Calculated properties

| Crystal | Symmetry | System | Method | Remark | Result | expt. |
|---|---|---|---|---|---|---|
| SnSi2Ge3 | P3m1 | - | HSE06 | doubtful | theoretical smallest direct gap 0.299 eV | - |
| CsHS (cesium hydrosulfide) | P2_1/m | +1% biaxial strain in the (010) plane | DD-RSH-CAM | - | theoretical smallest direct gap 6.013 eV | - |
| Cs2NaInH6 | Fm-3m | - | GW (G₀W₀@HSE06) | - | theoretical smallest direct gap 3.851 eV | - |
| LaTaO4 | Cmc21 | +3% biaxial strain in the (100) plane, other dimensions held | DD-RSH-CAM | - | theoretical smallest direct gap 6.607 eV | - |
| ScInGa2N4 | P3m1 | - | PBEsol | - | theoretical smallest direct gap 1.121 eV | - |
| Rb2CaCl2I2 | I4/mmm | +2% biaxial strain in the (001) plane | HSE06 | - | theoretical smallest direct gap 5.092 eV | - |
| N2S3O | Cc | - | HSE06+D3(BJ) | - | theoretical smallest direct gap 3.188 eV | - |
| IrN2 | P21/c | -2.4% biaxial strain in the (010) plane | HISS | - | theoretical smallest direct gap 2.476 eV; energy relative to the unstrained cell 36.92 meV/atom; mean in-plane stress, positive in tension -29.27 GPa | - |
| Hf2ZrS6 | Cm | - | r²SCAN0 | - | theoretical smallest direct gap 2.876 eV | - |
| ScAlN2 | Pmc2_1 | - | PBEsol | - | theoretical smallest direct gap 2.242 eV | - |
| HgCd3S3Se | R3m | on the lattice of HgZn3S3Se | HSE06 | - | theoretical smallest direct gap 1.491 eV | - |
| NaLi3Se2 | P-4m2 | - | LDA | - | theoretical smallest direct gap 2.916 eV | - |
| Sr2SiF8 | C2/m | +1% uniaxial strain along [001] | HSE06 | - | theoretical smallest direct gap 8.870 eV; energy relative to the unstrained cell 0.482 meV/atom; uniaxial stress, positive in tension 1.058 GPa | - |
| Bi5SbWO12 | P1 | - | mTASK | - | theoretical smallest direct gap 3.293 eV | - |
| BeHgS2 | P-4m2 | - | rMGGAC | - | theoretical smallest direct gap 2.071 eV | - |
| Ga3AlAs4 | Amm2 | - | r²SCAN+D4 | - | theoretical smallest direct gap 1.162 eV | Ga0.75Al0.25As (alloy, F-43m): band gap = 1.81 eV (film, 300 K, direct, reflectivity) |
| Sc2InN3 | Immm | +1.6% biaxial strain in the (010) plane | AM05 | - | theoretical smallest direct gap 1.484 eV | - |
| Ag2ZnGeTe4 | I-42m | - | HSE06 | doubtful | theoretical smallest direct gap 0.374 eV | - |
| Cs4TlI4Cl | I4 | -0.8% uniaxial strain along [100] | DD-RSH-CAM | - | theoretical smallest direct gap 6.142 eV | - |
| Zn5S2Se2Te | R3m | - | r²SCAN50 | - | theoretical smallest direct gap 3.700 eV | - |
| Cd2Mg3S2Te3 | R3m | -1% biaxial strain in the (0001) plane | HSE06 | - | theoretical smallest direct gap 1.448 eV; energy relative to the unstrained cell 1.475 meV/atom; mean in-plane stress, positive in tension -0.794 GPa | - |
| wurtzite-derived Zn3MoN4 | - | -3% biaxial strain in the (001) plane | r²SCAN0 | - | theoretical smallest direct gap 4.522 eV | - |
| Li2MgZnH6 | R3 | at 6 GPa | evGW0@r²SCAN | - | theoretical smallest direct gap 5.381 eV | - |
| CdZn2In2O6 | R3m | at 10 GPa | HSE06 | - | theoretical smallest direct gap 2.171 eV | - |
| Li3NbS3Te | R3m | -2% biaxial strain in the (0001) plane | GLLB-SC | - | theoretical smallest direct gap 3.816 eV | - |
| SnHfSiGeO7 | P1 | -3.6% uniaxial strain along [001], other dimensions held | r2SCAN | - | theoretical smallest direct gap 3.447 eV | - |
| In3AlP4 | R3m | +0.75% shear strain between [11-20] and [0001] | mBEEF | - | theoretical smallest direct gap 1.689 eV | In3AlP4 (alloy, P63mc): band gap = 2.05 eV (nanostructure, 300 K, cathodoluminescence) |
| MgBePb2As4 | I-4 | - | HSE06 | - | theoretical smallest direct gap 0.378 eV; hole mass (harmonic mean over directions) 0.091 m_e | - |
| SiGe | R-3m | - | HSE06 | - | theoretical smallest direct gap 1.297 eV | - |
| zircon-type LuVO4 | I41/amd | +1.6% biaxial strain in the (001) plane | r²SCAN+rVV10 | - | theoretical smallest direct gap 3.336 eV | unstrained LuVO4 (I41/amd): band gap = 3.76 eV (optical absorption) |
| ScPOTeSe2 | P1 | on the lattice of AlPOTeSe2 | PBEsol | - | theoretical smallest direct gap 1.083 eV | - |
| InScGaB2N5 | Cm | - | GW (G₀W₀@r²SCAN) | - | theoretical smallest direct gap 2.676 eV | - |